First-principles data

Crystal	Space group	System	experiment	Functional	Remark	Result
rhombohedral As2SSe2	#166	-	-	HSE06+D3	-	calculated smallest direct gap 0.956 eV
rhombohedral MgYAu4Zn2	#166	(11-20) facet, 6.7 Å film	-	PBEsol	-	work function φ 4.2 eV
monoclinic Ca3Au9Sn2	#12	-	-	r2SCAN-L	-	density of states within about 0.4 eV of the Fermi energy 0.368 states/eV per atom
hexagonal SrAuP	#187	(11-20) facet, 8.6 Å film	-	HSE06	-	calculated band gap 0.8 eV
tetragonal Ti4NbRu5	#123	-	-	MACE-MPA-0 (machine-learned potential)	-	lowest zone-center optical phonon frequency (negative if imaginary) 54.78 cm⁻¹
rhombohedral RbZn2BO3Br2	#155	Cl substitutional on Br (ClBr), 1 in 8	undoped RbZn2BO3Br2 (R32): optical gap 5.79 eV (UV absorption edge)	HSE06	-	calculated largest energy gap near the Fermi level 5.382 eV; calculated energy gap between occupied and unoccupied states 5.382 eV
Sn2TiSe6	P-31m	-	-	rev-vdW-DF2	-	volume per atom 25 Å³/atom
tetragonal EuPtGe3	#107	(100) facet, 6.7 Å film	-	PBEsol+SOC	-	work function φ 4.1 eV
tetragonal Ca2Pd3	#127	(100) facet, 10.5 Å film	-	HISS	-	work function φ 2.9 eV
tetragonal RhCo4	#139	(001) facet, 8.7 Å film	-	PBEsol	-	work function φ 4.6 eV
monoclinic ordered Ge0.4Si0.6	#15	(001) facet, 6.2 Å film, hydrogen-capped	-	r²SCAN	-	calculated band gap 2.3 eV
orthorhombic Pb3SeTe2	#59	(100) facet, 4.5 Å film	-	r²SCAN	-	γ_surf 0.2 J/m2
cubic TiRh3	#221	-	-	optPBE-vdW	-	density of states within about 0.4 eV of the Fermi energy 0.936 states/eV per atom
trigonal Ge2Si5C5	#156	Sn substitutional on Si (SnSi) (site 3 of 5), 1 in 20	-	r²SCAN	-	substitution energy E_sub 0.9 eV
Sc2IrCo	P4/mmm	Ti substituting for Sc, 1 in 16	-	r²SCAN	doubtful	unit cell dimension a 4.506 angstrom; lattice parameter c 3.162 angstrom; doped-site bond distance d_avg, averaged over the 8 nearest neighbours 2.679 angstrom; relative variation of the volume per atom -0.730 %
Heusler HfPd2Sn	-	-	-	AM05	-	density of states within about 0.4 eV of the Fermi energy 0.402 states/eV per atom
InGaTe2	-	Ni substituting for In in a sheet, 1 in 9	-	vdW-DF-cx	doubtful	work function φ 4.8 eV
Al2AsBi	I-42d	(110) surface, 10.6 Å film	-	HSE06	-	calculated smallest direct gap 1.470 eV
V2W5	-	(001) thin film, about 14 Å thick ({310} on the underlying cubic axes), with Mo for the outermost W	-	WC	-	density of states within about 0.2 eV of the Fermi energy 0.617 states/eV per atom
FePt2Ni9	P4/mmm	-	-	r²SCAN	-	density of states within about 0.4 eV of the Fermi energy 0.915 states/eV per atom; degree of spin polarisation around E_F -66.24 %; highest spin moment of any atom 3.194 μ_B
YPdAs	Pnma	(100) surface, 13.9 Å film	-	r2SCAN+D3(BJ)-ATM	-	work function φ 2.6 eV
rhombohedral Cd3ZnSTe3	#160	neutral interstitial Te (Te(i)), 32-atom cell, from the pure elements	-	LDA	doubtful: it includes the strain energy of another functional's geometry	formation energy 1.2 eV
SrPtWO6	P312	(11-20) surface, 5.2 Å film	-	HSE06	doubtful: a missing or small moment may come from starting with too little spin, or none	E_vac − E_VBM 6.8 eV
orthorhombic TaRu3Co2Al4	#38	(010) facet, 8.4 Å film	-	r²SCAN	doubtful	work function φ 4.7 eV
Hf3S3Se2Te	P3m1	Bi substituting for Te, 1 in 4	-	r2SCAN+D3(BJ)	-	density of states within about 0.4 eV of the Fermi energy 0.189 states/eV per atom
triclinic IrPtNi4Al6	#1	-	-	PBEsol	-	density of states within about 0.4 eV of the Fermi energy 0.387 states/eV per atom
tetragonal Ti2TaNbCo12	#123	neutral Co-site vacancy (VCo) (next to 8 Co, 2 Ta and 2 Ti), 32-atom cell	-	PBEsol	-	density of states within about 0.4 eV of the Fermi energy 1.287 states/eV per atom; degree of spin polarisation around E_F -11.53 %; net spin magnetic moment per cell 4.515 μ_B; highest spin moment of any atom 0.598 μ_B
orthorhombic SrGa4O7	#31	neutral Ga-site vacancy (VGa) (site 1 of 2), 48-atom cell	-	r²SCAN	-	calculated largest energy gap near the Fermi level 1.668 eV; calculated energy gap between occupied and unoccupied states 1.285 eV
tetragonal PtPd4Cu4	#139	-	-	optPBE-vdW	doubtful: it includes the strain energy of another functional's geometry	E_form -0.1 eV per atom
tetragonal CaPd2In7	#139	neutral Pd-site vacancy (VPd), 30-atom cell, from the pure elements	-	PBEsol	-	formation energy 1.7 eV
trigonal Tb3Mn3Ga2Si	#157	-	-	SCAN+rVV10	-	density of states within about 0.4 eV of the Fermi energy 1.237 states/eV per atom; degree of spin polarisation around E_F -52.88 %; highest spin moment of any atom 5.939 μ_B
cubic TiAl3Ir4Co16	#215	-	-	PBEsol	doubtful	spectral reflectance at 589 nm 63.13 %; n at 589 nm 3.374; optical extinction coefficient at a wavelength of 589 nm 4.180; n at 193 nm 1.492; optical extinction coefficient at a wavelength of 193 nm 1.841